{"formula": "TiSnS4", "sg": "Imma", "xc": "PET-OMat-S (machine-learned potential)", "lowest zone-center optical phonon frequency (negative if imaginary) [cm⁻¹]": -121.7}
{"formula": "SiGeC2", "sg": "P4/mmm", "xc": "PW91", "density of states N(E) averaged over approximately EF ± 0.2 eV [states/eV per atom]": 0.349, "⟨vF⟩ [10⁵ m/s]": 5.336}
{"formula": "Ti3NbAl2C2", "sg": "P3m1", "xc": "LDA", "density of states N(E) averaged over approximately EF ± 0.4 eV [states/eV per atom]": 0.383}
{"formula": "KMo3Se3", "sg": "P63/m", "case": "Cl incorporated on the Se sublattice (Cl_Se), substitution level 1/12", "xc": "optB86b-vdW", "remark": "doubtful: it includes the strain energy of another functional's geometry", "substitution energy E_sub [eV]": 0.51}
{"formula": "Al5AsSbP3", "sg": "Pm", "xc": "PBE0", "calculated energy gap [eV]": 2.07}
{"formula": "Hf3Si2(100) surface", "sg": "P4/mbm", "case": "thickness t = 14.0 Å", "xc": "r2SCAN", "electron work function [eV]": 3.87}
{"formula": "MoP", "sg": "P-6m2", "case": "(11-20) surface, 9.7 Å film", "xc": "PBE", "average nearest-neighbor distance [angstrom]": 2.425, "height difference between the highest and lowest nuclei in the film [angstrom]": 8.396, "minimum atomic pair distance r_min [angstrom]": 2.375}
{"formula": "CsAlO2", "sg": "Fd-3m", "case": "Ge incorporated on the Al sublattice (Ge_Al), substitution level 1/8", "xc": "LDA", "substitution energy E_sub [eV]": 6.05}
{"formula": "Nb2AsP(010) surface", "sg": "Imm2", "case": "thickness t = 6.8 Å", "xc": "optB88-vdW", "E_surf [J m⁻²]": 2.46}
{"formula": "GaAlN2", "sg": "Cm", "case": "neutral native Al interstitial (Al_i), 36-atom supercell, referenced to the pure elements", "xc": "PBEsol", "ΔEf [eV]": 7.10}
{"formula": "willemite-II Si3N4", "case": "neutral native N interstitial (N_i), N-rich environment, 28 atoms per supercell", "xc": "SevenNet-0+D3(BJ) (machine-learned potential)", "ΔEf [eV]": 4.36}
{"formula": "MoVS4", "sg": "P-3m1", "xc": "PBE+D3(BJ)", "density of states N(E) averaged over approximately EF ± 0.4 eV [states/eV per atom]": 0.277, "spin polarisation of the electronic states near the Fermi level [%]": -18.00, "maximum spin magnetic moment on a single atom [Bohr magnetons]": 0.625}
{"formula": "W2CrMoO12", "sg": "Pmm2", "xc": "MACE-MPA-0 (machine-learned potential)", "remark": "doubtful: the cell and its end members may not have kept one structure", "E_mix (ref. WMoO6 and WCrO6, both Amm2) [meV/atom]": 3.945}
{"formula": "GeBi2Te4", "sg": "R-3m", "case": "sheet, 1 layer", "xc": "r2SCAN", "ionisation energy [eV]": 5.37}
{"formula": "Ga2S2Se(010) surface", "sg": "Cc", "case": "thickness t = 9.8 Å", "xc": "HSE06@PBE", "CBM depth below vacuum [eV]": 4.15}
{"formula": "AuIn2(111) surface", "sg": "Fm-3m", "case": "thickness t = 3.9 Å", "xc": "PBE", "remark": "doubtful: the k-mesh, or the interpolation on it, may be too coarse", "electron work function [eV]": 3.75}
{"formula": "Ta3Nb5N8", "sg": "Pm", "case": "neutral N vacancy (site 2 of 4), 32-atom cell, from the pure elements", "xc": "PET-OMAD-S (machine-learned potential)", "ΔEf [eV]": 2.32}
{"formula": "ZrSi2N4", "sg": "I-42d", "xc": "PBE", "volume [Å3/atom]": 10.7}
{"formula": "Mg2HgZnSe4(010) surface", "sg": "Cm", "case": "thickness t = 6.3 Å", "xc": "PBEsol", "ionisation energy [eV]": 5.88}
{"formula": "3R-NbS2", "sg": "R3m", "case": "sheet, 1 layer", "xc": "r²SCAN+D3(BJ)", "average nearest-neighbor distance [angstrom]": 2.476, "z_max − z_min of the atomic positions [angstrom]": 3.104, "lattice parameter a [angstrom]": 3.341}
{"formula": "CaGaGeH", "sg": "P3m1", "case": "neutral native H interstitial (H_i), 36-atom supercell, referenced to the pure elements", "xc": "PET-OMAD-S+D3(BJ) (machine-learned potential)", "ΔEf [eV]": 0.47}
{"formula": "modified-fluorite RuO2", "xc": "SevenNet-0 (machine-learned potential)", "volume [Å3/atom]": 9.8, "observed": "RuO2 (P42/mnm): volume = 10.45 Å³/atom (diffraction)"}
{"formula": "HfO2", "sg": "Pca21", "case": "(100) surface, 7.8 Å film", "xc": "HSE06@PBE", "calculated lowest direct bandgap [eV]": 5.944, "observed": "bulk HfO2 (phase not stated): smallest direct gap = 5.9 eV"}
{"formula": "beta-Sn(100) surface", "sg": "I41/amd", "case": "thickness t = 11.9 Å", "xc": "CHGNet 0.3.0 (machine-learned potential)", "E_surf [J m⁻²]": 0.14, "observed": "Sn (I41/amd): mean surface energy = 0.685 J/m² (solid-vapour, at the melting point)"}